Calculated properties

## triclinic Ba2LaO6Ru in P-1, no. 2
BLYP results
remark: not the ground state
largest local magnetic moment (spin contribution): 1.888 Bohr magnetons
measured: ordered moment = 1.96 μB (powder, for Ru, neutron diffraction)

## tetragonal As2BaNiV in I-4m2, no. 119
r2SCAN results
V/N: 21 Å³ per atom